{"compound": "AsBi3In4", "space_group": "P-43m", "method": "SG4", "remark": "without LO-TO splitting", "highest optical phonon frequency at Γ [cm⁻¹]": 183}
{"compound": "Hf2TiSe4Te2", "space_group": "C2/m", "method": "rVV10", "remark": "without LO-TO splitting", "highest optical phonon frequency at Γ [cm⁻¹]": 242}
{"compound": "Mn2V", "space_group": "I4/mmm", "method": "r2SCAN", "remark": "without LO-TO splitting", "highest optical phonon frequency at Γ [cm⁻¹]": 355}
{"compound": "tetragonal CaO4W", "method": "r2SCAN", "remark": "without LO-TO splitting", "highest optical phonon frequency at Γ [cm⁻¹]": 925, "experiment": "highest zone-centre phonon = 912 cm⁻¹ (scheelite, single crystal, Raman, Ag mode)"}
{"compound": "AsCu2PSr2", "space_group": "P-6m2", "method": "PBEsol", "remark": "without LO-TO splitting", "highest optical phonon frequency at Γ [cm⁻¹]": 249}
{"compound": "CSc3Zn", "space_group": "P63/m", "method": "MACE-MPA-0 (machine-learned potential)", "remark": "doubtful; without LO-TO splitting", "highest optical phonon frequency at Γ [cm⁻¹]": 516}
{"compound": "CdMg3S2Te3Zn", "space_group": "Cm", "method": "PBEsol", "remark": "without LO-TO splitting", "highest optical phonon frequency at Γ [cm⁻¹]": 344}
{"compound": "AlPtSr2", "space_group": "R3m", "method": "HSE06", "remark": "without LO-TO splitting", "highest optical phonon frequency at Γ [cm⁻¹]": 289}
{"compound": "IrIn6", "space_group": "P4/mmm", "system": "at 3 GPa", "method": "PBEsol", "remark": "without LO-TO splitting", "highest optical phonon frequency at Γ [cm⁻¹]": 173}
{"compound": "AgBa2Cu3O4", "space_group": "C2/m", "system": "at 3 GPa", "method": "PET-OMat-S (machine-learned potential)", "remark": "without LO-TO splitting", "highest optical phonon frequency at Γ [cm⁻¹]": 618}
{"compound": "In2GaPAs2", "space_group": "Imm2", "method": "PET-OMAD-S (machine-learned potential)", "remark": "without LO-TO splitting", "highest optical phonon frequency at Γ [cm⁻¹]": 317}
{"compound": "half-Heusler BiHfIr", "method": "N12", "remark": "without LO-TO splitting", "highest optical phonon frequency at Γ [cm⁻¹]": 158}
{"compound": "AlF6Ni", "space_group": "R-3", "method": "PET-OMat-S (machine-learned potential)", "remark": "without LO-TO splitting", "highest optical phonon frequency at Γ [cm⁻¹]": 650}
{"compound": "AgAlTe4Zn2", "space_group": "I-42m", "system": "at 1.5 GPa", "method": "LDA", "remark": "without LO-TO splitting", "highest optical phonon frequency at Γ [cm⁻¹]": 327}
{"compound": "SrLiAs", "space_group": "P-6m2", "method": "PET-OMat-S (machine-learned potential)", "remark": "without LO-TO splitting", "highest optical phonon frequency at Γ [cm⁻¹]": 387}
{"compound": "monoclinic fergusonite LuNbO4", "system": "biaxially strained by +1% in the (001) plane", "method": "HSE06", "remark": "without LO-TO splitting", "highest optical phonon frequency at Γ [cm⁻¹]": 826}
{"compound": "Co4ScZr", "space_group": "F-43m", "method": "PET-OMat-S (machine-learned potential)", "remark": "without LO-TO splitting", "highest optical phonon frequency at Γ [cm⁻¹]": 306}
{"compound": "MnNi7", "space_group": "Fm-3m", "method": "HSE06", "remark": "without LO-TO splitting", "highest optical phonon frequency at Γ [cm⁻¹]": 312}
{"compound": "LuNb2O8Sc", "space_group": "I-4m2", "method": "HSE06", "remark": "without LO-TO splitting", "highest optical phonon frequency at Γ [cm⁻¹]": 954}
{"compound": "hexagonal La2O3", "system": "uniaxially strained by +1.5% along [1-100], zero transverse strain", "method": "PBEsol", "remark": "without LO-TO splitting", "highest optical phonon frequency at Γ [cm⁻¹]": 433, "experiment": "unstrained La2O3 (P-3m1): highest zone-centre phonon = 408 cm⁻¹ (single crystal, Raman spectroscopy)"}
{"compound": "Ga5AlP4As2", "space_group": "P3m1", "method": "MACE-MPA-0 (machine-learned potential)", "remark": "without LO-TO splitting", "highest optical phonon frequency at Γ [cm⁻¹]": 396}
{"compound": "Ga3In2P4Sb", "space_group": "R3m", "system": "biaxially strained by -1.6% in the (0001) plane", "method": "PBEsol", "remark": "without LO-TO splitting", "highest optical phonon frequency at Γ [cm⁻¹]": 367}
{"compound": "Bi2Pb3Se6", "space_group": "R-3m", "method": "r²SCAN+rVV10", "remark": "without LO-TO splitting", "highest optical phonon frequency at Γ [cm⁻¹]": 171}
{"compound": "Co2Ge2Ni", "space_group": "R3m", "system": "uniaxially strained by +1.6% along [11-20], zero transverse strain", "method": "r2SCAN", "remark": "without LO-TO splitting", "highest optical phonon frequency at Γ [cm⁻¹]": 274}